Simulation summary

Sn3O4 [P21/c] was studied in r²SCAN+rVV10 with independent particles and HSE06's gap, at 589 nm, where its birefringence at 589 nm (if below the direct band gap) equals 0.195 and its refractive index at 589 nm (for photon energies below the direct gap) equals 2.53.

PdCu4Ga2 [R-3m] (wavelength: 800, thickness: 10) was studied in PBEsol, for the best-conducting or the mean polarisation (remark: above a zero of ε1 at 3.01 eV that is too damped to count), where its lowest plasmon energy for the most conductive or the average polarisation equals 14.22 eV.

orthorhombic BaAcPdAg [Amm2, No. 38] was studied in r2SCAN, where its magnetic moment equals 0.00 μB/atom.

anti-CdCl2-type Cs2O [R-3m] was studied in r²SCAN+rVV10, where its wavenumber of the most intense Raman band in the region above 50 cm⁻¹ equals 55 1/cm, its Raman efficiency of the most intense line above 50 cm⁻¹ equals 3543.2 10⁻⁹ per cm and steradian, its Raman efficiency summed over all non-longitudinal modes above 50 cm⁻¹ equals 3955.0 10⁻⁹ per cm and steradian, its integrated intensity of the strongest Raman peak relative to the total above 50 cm⁻¹ (LO modes excluded) equals 90 % and its frequency of the highest optical mode at q = 0 neglecting LO–TO splitting equals 285 1/cm.

rhombohedral Ba₃Pb₅S₈ [R3m, No. 160] was studied in r2SCAN, where its crystallographic density Dx equals 6.01 g cm⁻³, its ΔE vs. competing phases equals 18 meV per atom and its energy of cohesion equals 4.05 eV/atom.

Within r2SCAN, trigonal Cs₄Pd₇H₄ [P3̄m1, No. 164] is found to have a mean atomic volume of 21.1 Å^3/atom.

As measured, NbON (P21/c) has a volume of 10.65 Å³/atom (diffraction). NbON [I41md] was studied in r²SCAN+rVV10, where its mean atomic volume equals 13.1 Å^3/atom.

trigonal LuAlCO [P3m1, No. 156] was studied in r2SCAN, where its mean atomic volume equals 12.7 Å^3/atom.

Within r2SCAN, Tl2CaS2 [P-3m1] is found to have an electronic contribution to the dielectric constant from r2SCAN of 6.33.

orthorhombic Ba₃HfO₅ [Pmm2, No. 25] was studied in r2SCAN, where its ΔEf equals -3.26 eV/atom.

orthorhombic Rb₂TiSe₃ [Cmcm, No. 63] was studied in r²SCAN+rVV10, where its ΔEf equals -1.47 eV/atom.

Within an independent-particle absorption spectrum (r²SCAN+D4, shifted to HSE06's gap), rhombohedral NbSBr [R3m, No. 160] is found to have an ion-clamped dielectric constant within the independent-particle approximation (IPA) of 10.75, a variation of the optical absorption onset with polarisation of 0.16 eV and a theoretical energy of the absorption threshold above the fundamental gap of 0.46 eV.

tetragonal BaZnSn₃ [I4mm, No. 107] was studied in r2SCAN, where its intrinsic resistivity at 300 K equals 21.7 μΩ·cm.

Within Boltzmann equation in r²SCAN+rVV10, NdLuO2Br2 [P4mm] (temperature: 300) is found to have an average κL at 300 K (BTE, r2SCAN) of 3.41 W/m-K, a lattice contribution to the thermal conductivity along the least conducting axis at 300 K, calculated by solving the BTE with the r²SCAN functional of 0.55 W/m-K, a ratio of the largest to the smallest principal lattice thermal conductivity at 300 K in r2SCAN with van der Waals interactions of 8.9, a mode-averaged phonon linewidth normalized by frequency at 300 K in r2SCAN with van der Waals corrections of 2.2 % and an off-diagonal fraction κOD/κL at 300 K (BTE, r2SCAN) of 4 %.

Within HSE06, orthorhombic KAgI₂ [Pnma, No. 62] is found to have a theoretical electronic band gap of 3.32 eV.

Within r²SCAN+rVV10, rhombohedral Y₂RuCl₂ [R3̄m, No. 166] is found to have a mean atomic volume of 23.7 Å^3/atom.

monoclinic ZrTe₂Se [P2₁/m, No. 11] was studied in r²SCAN+rVV10, where its crystallographic density Dx equals 6.31 g cm⁻³, its ΔE vs. competing phases equals 42 meV per atom, its energy of cohesion equals 4.39 eV/atom and its DOS at EF equals 0.14 per eV per atom.

hexagonal HgTaS₂ [P6₃/mmc, No. 194] was studied in r²SCAN+rVV10, where its energy width ΔE of the transparent range above the lowest plasmon resonance equals 0.00 eV, its spectral width of the hyperbolic region equals 0.13 eV, its C*ab equals 8, its L* equals 56, its CIELAB a* equals 4 and its b* component in CIE L*a*b* color space equals -7.

monoclinic W₃Pt [P2₁/m, No. 11] was studied in LDA, where its reflectivity at 58.4 nm (TDDFT) equals 37.3 %, its reflectivity at 30.4 nm (TDDFT) equals 1.25 %, its absorption length at 58.4 nm (TDDFT) equals 4.9 nm and its absorption length at 30.4 nm (TDDFT) equals 10.8 nm.

PdMo2O7 [C2] was studied in HSE06, where its ΔEf equals -1.57 eV/atom.

Within optB86b-vdW, LiCaAs [Pnma] is found to have a ΔEf of -1.13 eV/atom.

Within r2SCAN, tetragonal YIrC₂ [P4/nmm, No. 129] is found to have a ΔEf of -0.21 eV/atom.

monoclinic (NF₃)(BrF₅) [Cm, No. 8] was studied in r²SCAN+D4, where its mean atomic volume equals 14.4 Å^3/atom.

hexagonal ScCuSn [P6₃mc, No. 186] (compare: structure) was studied in RPBE, where its volume calculated with the RPBE functional equals 20.01 Å^3/atom and its E_form (GGA-RPBE) equals -0.508 eV/atom.